First-principles data

DFT (PBE) run on CaCu5-type LaCo5, -2% (0001) biaxial strain finished: volume = 14.2 Å³ per atom; vs measured: unstrained LaCo5 (P6/mmm): volume 14.96 Å³/atom (diffraction)